When the (110) surface of Au8Ag in I4/mmm (6.1 Å film) is calculated with r2SCAN+SOC (remark: doubtful: it includes the strain energy of another functional's geometry), the surface energy is 1.1 J/m^2.

When neutral antisite Fe on the Ni sublattice in FeNiO6Sr2 in Fm-3m (40-atom cell) is calculated with HSEsol (remark: doubtful), the cell spin magnetic moment is 20 μB.

When A15 Nb3Rh is calculated with DFT (LDA), the DOS near E_F (about ±0.4 eV) is 0.913 states/eV per atom.

We ran DFT-HSE06 on the (001) surface of CuPbAsO4 in P-1 (15.0 Å film) and found that its calculated minimum direct band gap is 2.855 eV.

We ran SevenNet-l3i5 (machine-learned potential) on Co2NiPd3Ti6 in Cmmm and found that its volume is 15 Å^3/atom.

When a neutral vacant Zn site (11-fold site) in AuIr2Zn4 in Cmmm (28-atom cell, from the pure elements) is calculated with r2SCAN+D3(BJ)-ATM+SOC, the ΔE_f is 2.3 eV.

When Cu7LaO12 in Im-3 is calculated with BEEF-vdW, the DOS near E_F (about ±0.4 eV) is 0.458 states/eV per atom.

When PbFCl-type ClDyO is calculated with DFT-PBEsol, the net magnetization is 1.7 μ_B/atom. As measured, it has a saturation moment per atom of 3.067 μB (tetragonal PbFCl-type, single crystal, in a saturating field, along a, 2 K, magnetometry).